DFT results

Formula, Symmetry, Method, Remark, Result, expt.
CrF3, #167, DFT (LDA), -, a 4.806 Å; cell length c 13.031 Å, "a = 4.986, c = 13.214 Å (time-of-flight neutron powder diffraction)"
Na2B8O13, #14, revTPSS, -, a 8.586 Å; b lattice parameter 18.020 Å; cell length c 6.599 Å; β angle 94.29 deg, -
OsO4, #15, DFT-PBEsol, -, a 9.718 Å; b lattice parameter 4.696 Å; cell length c 8.822 Å; β angle 116.32 deg, -
GaBr3, #14, BLYP, it relaxed far from the starting structure, a 14.423 Å; b lattice parameter 10.450 Å; cell length c 19.526 Å; β angle 110.82 deg, -